When B1 InSe is calculated with DFT-LDA (remark: doubtful: it includes the strain energy of another functional's geometry), the energy relative to the P63/mmc structure is 21.30 meV/atom.

We ran SevenNet-l3i5 (machine-learned potential) on Pb2SnZrO6 (P4/mmm) and found that its volume is 14 Å³/atom.

When ordered ZnS₀.₈₇₅Se₀.₁₂₅ (P3m1) (ε_biax = -0.75% in the (0001) plane) is calculated with DFT (PBEsol), the computed band gap is 1.6 eV.

We ran PW91 on BaPbSn₂O₆ (P4/mmm) (+1.6% strain along [110], no Poisson relaxation) and found that its computed smallest direct gap is 1.328 eV.

We ran DFT-LDA on ordered Cs₀.₅Na₀.₅I (P3̄m1) (lattice parameters set to CsInI₂ values) and found that its computed smallest direct gap is 3.057 eV.

When epsilon-Bi₂O₃ (ε_biax = +0.5% in the (100) plane) is calculated with PBE+D3, the volume is 19 Å³/atom. Measurements on unstrained Bi2O3 (Pccn) find a volume of 17.62 Å³/atom (293 K, diffraction).

When ordered W₀.₅Mo₀.₅Te₂ (P6̄m2) is calculated with rev-vdW-DF2, the formation energy is -0.2 eV/atom.

We ran r2SCAN+rVV10 on alpha-B₆O (uniaxial strain ε = +1.6% along [11̄00]) (remark: doubtful) and found that its hole mass (harmonic mean over directions) is 0.500 m_e.